Within PET-MAD-S 1.6 (machine-learned potential), L12 VRh$_{3}$ is found to have a volume of 13.4 Å³/atom. Experimentally, it has a volume of 13.55 Å³/atom (diffraction).
Within evGW@r2SCAN, Hf1 Li1 Pt1 Tl1 (F-43m) is found to have a calculated lowest direct bandgap of 2.314 eV.
Ca2AlNbO6 (I4/m) was studied in MACE-MPA-0 (machine-learned potential), where its E$_{form}$ equals -3.10 eV atom⁻¹.
Within mBJ, Al2 Ge1 S1 (I-42d) is found to have an effective mass of electrons of 0.37 mₑ.
Within evGW0@PBEsol, SbSeCl (C2/m) is found to have a calculated lowest direct bandgap of 2.231 eV.
Within PET-OMAD-S (machine-learned potential), C11b Ti$_{2}$Pd is found to have a single-crystal elastic constant C44 of 85.58 GPa, a Poisson's ratio (Voigt–Reuss–Hill average) of 0.341, a longitudinal wave velocity of the polycrystalline aggregate of 5.301 km s⁻¹, a polycrystalline transverse sound velocity of 2.602 km s⁻¹ and a Debye temperature (elastic) of 348.7 K.
Within RS-DDH, ilmenite-type ZnGeO$_{3}$ is found to have a calculated E$_{g}$ of 5.13 eV.
Within PBEsol+DMFT, O4 Pt1 Ru1 (Cmmm) is found to have a largest screened d-shell local moment in the paramagnetic phase of 1.295 μ_B and a maximum instantaneous local moment of a d shell of 1.862 μ_B.
Ag2 Ga1 Sc1 Se2 Te2 (C2) was studied in HSE, where its volume equals 29.4 Å³/atom.
Within mTASK, Al4 S4 Se1 Te1 (Imm2) is found to have a calculated E$_{g}$ of 4.08 eV.
Within PBEsol+DMFT, Al2 Cu3 Ni1 (P-3m1) is found to have a largest screened d-shell local moment in the paramagnetic phase of 0.235 μ_B, a maximum instantaneous local moment of a d shell of 1.005 μ_B and a quasiparticle mass enhancement of 1.531.
Within r²SCAN, Cs1 Ir3 Rb2 S6 (Cm) (+2% biaxial strain in the (001) plane) is found to have a volume of 22.3 Å³/atom.
Hf2 Hg1 Ti1 (P4/mmm) was studied in HSE, where its calculated E$_{g}$ equals 0.00 eV.
Within GGA-PBEsol, Ag1 K2 O4 Sb1 (I-4) (-2% biaxial strain in the (001) plane) is found to have a min. optical phonon freq. at Γ (imag. as negative) of -45.55 cm-1.
CsRbAuCl (F-43m) was studied in OFR2, where its E$_{form}$ equals -1.12 eV atom⁻¹.
Within r2SCAN+D3(BJ), Be1 Se1 (P-3m1) is found to have a mass density of 3.999 g/cm^3, a nearest-neighbor distance averaged over all atoms of 2.221 Å, a lattice constant a of 3.638 Å, a c-axis length of 6.375 Å and an average Se-site bond length (4 nearest neighbors) of 2.244 Å. When Be1 Se1 (sphalerite, F-43m) is measured, the density is 4.315 g/cm³.
Au2 Hg2 S5 Sc2 Te1 (P1) was studied in PET-OMAD-S (machine-learned potential), where its bulk modulus K equals 28 GPa.
hexagonal GeSb$_{4}$Te$_{7}$ (+2.4% uniaxial strain along [1-100], other dimensions held) was studied in HISS, where its calculated lowest direct bandgap equals 0.582 eV.
ZnBe4S2Se3 (Imm2) was studied in GGA-PBEsol (remark: doubtful), where its directional harmonic mean hole mass ⟨1/m$_{h}$*⟩⁻¹ equals 0.462 mₑ.
Within HSE, Co2 Sn2 Sr1 (I4/mmm) is found to have a volume of 20.7 Å³/atom.
Cu2 Mn1 Se4 Si1 (I-42m) (+0.8% biaxial strain in the (001) plane) was studied in HSE, where its magnetic moment per atom equals 0.62 μB per atom.
Ge1 Sc1 (Cmcm) was studied in HISS, where its density of states N(E) averaged over approximately E$_{F}$ ± 0.2 eV equals 0.362 states/eV per atom and its average Fermi velocity equals 6.277 10⁵ m/s.
Within DD-RSH-CAM, Cs3LiMoWO8 (P3m1) is found to have a calculated E$_{g}$ of 8.54 eV.
Within r²SCAN, chalcopyrite AgAlS$_{2}$ (+2% uniaxial strain along [001]) is found to have a lattice constant a of 5.685 Å, a c-axis length of 10.55 Å, a mass density of 3.876 g/cm^3, a nearest-neighbor distance averaged over all atoms of 2.337 Å, a shortest S–neighbor distance in the first coordination shell of 2.262 Å and a largest S–ligand distance in the first coordination shell of 2.564 Å. When unstrained AgAlS2 (chalcopyrite, I-42d) is measured, a = 5.707, c = 10.28 Å (298 K) and the density is 3.94 g/cm³.
K2NaRbAg2Bi2 (Pm) was studied in GGA-PBEsol, where its polycrystalline transverse sound velocity equals 1.296 km s⁻¹ and its Debye temperature (elastic) equals 133.4 K.
NaIrF6 (R-3) (-1.5% uniaxial strain along [1-100]) was studied in HSE, where its magnetic moment per atom equals 0.25 μB per atom.
Pt2 S3 Se5 Ti2 (Pm) (+0.75% uniaxial strain along [001]) was studied in rVV10, where its volume equals 21.6 Å³/atom.
Ag2 Ba1 Hf1 S3 Se1 (P1) was studied in PET-OMat-S+D3(BJ) (machine-learned potential), where its isotropic shear modulus μ (Hill approximation) equals 10.97 GPa, its aggregate Young's modulus Y (VRH) equals 30.03 GPa, its maximum phonon frequency at Γ (simulation cell) equals 358.8 cm-1, its mixing enthalpy with respect to I222 BaAg$_{2}$HfSe$_{4}$ and I222 BaAg$_{2}$HfS$_{4}$ equals 1.894 meV atom⁻¹, its Poisson's ratio (Voigt–Reuss–Hill average) equals 0.369 and its longitudinal wave velocity of the polycrystalline aggregate equals 3.010 km s⁻¹.
Within AM05, C7 Si4 Ti3 (R3m) (remark: doubtful: it includes the strain energy of another functional's geometry) is found to have an E$_{form}$ of -0.12 eV atom⁻¹.
Cd2 Pb2 S3 Te1 (Pm) (+3% uniaxial strain along [010]) was studied in r²SCAN, where its calculated lowest direct bandgap equals 1.778 eV.
Within PET-OMat-S (machine-learned potential), As3 Ga3 In1 Sb1 (Pm) is found to have a Debye temperature (elastic) of 264.8 K.
Cd1 Mg1 Se2 (Pmc2$_{1}$) was studied in r²SCAN, where its min. optical phonon freq. at Γ (imag. as negative) equals 36.25 cm-1, its orientation-averaged phonon thermal conductivity at 300 K equals 6.284 W/m-K and its isotopically pure lattice thermal conductivity κ$_{pure}$ at 300 K, averaged over x, y and z equals 6.498 W/m-K.